Task: estimate the AFQMC, under hydrostatic pressure result for potassium iodide (Fm-3m) (at the r2SCAN+rVV10 geometry) (remark: in a supercell of 8 atoms, carried to the infinite crystal by the RPA).
Answer: bulk modulus 14 GPa
In experiments on it, the bulk modulus is 11.7 GPa (rocksalt, 293 K).

Q: What does PBEsol give for forsterite (Mg2SiO4) (Pnma)?
A: The orientation-averaged shear modulus G is 77.2 GPa, the polycrystalline elastic modulus E is 192 GPa, the isotropic transverse contraction ratio is 0.244, the C11 is 192 GPa, the C12 is 70.6 GPa and the C13 is 67.6 GPa.
In experiments on it, the shear modulus is 82 GPa (olivine, 300 K), the Young's modulus is 198 GPa (296 K, from the bulk modulus and Poisson's ratio measured by Chung) and the Poisson's ratio is 0.239 (orthorhombic, polycrystal, 293 K, isotropic average from single-crystal data).